Computed values

spinel mercury chromite
functional: r²SCAN+rVV10
remark: the magnetic order is undecided
magnetic moment: 0.86 Bohr magnetons per atom

cubic GdRh2Zn in Fm-3m
functional: DFT (r2SCAN)
theoretical band gap E_g: 0.00 eV

Mg3WN4 in Fmm2
functional: hybrid DFT (HSE06)
theoretical band gap E_g: 2.51 eV

hexagonal U3HfSb5 in P6_3/mcm
functional: r²SCAN+rVV10
magnetic moment: 0.89 Bohr magnetons per atom

orthorhombic IrCuAl2 in Cmme
functional: DFT (r2SCAN)
ΔE_f: -0.72 eV/atom

Ba2Eu2Cu2Ti2O11 in P4/mmm
functional: DFT (r2SCAN)
ΔE_f: -2.77 eV/atom

LiSc3Ni2Sb3 in Imm2
functional: DFT (r2SCAN)
volume: 19.3 Å³/atom

GaNbO4 in P21212
functional: DFT (r2SCAN)
volume: 10.7 Å³/atom
experiment: GaNbO4 (C2): volume = 12.59 Å³/atom (diffraction)

tetragonal NaNiInF6 in P4_2nm
functional: r²SCAN+U
theoretical band gap E_g: 4.49 eV

rhombohedral ordered Cs0.2K0.4Na0.4LuO2 in R-3m
functional: r²SCANh
theoretical band gap E_g: 3.77 eV

defect chalcopyrite HgIn2Te4 in I-4
functional: r²SCAN+rVV10
volume: 35.1 Å³/atom
experiment: volume = 33.81 Å³/atom (diffraction)

hexagonal B2C3N2 in P-6
functional: DFT (PBE)
magnetic moment: 0.00 Bohr magnetons per atom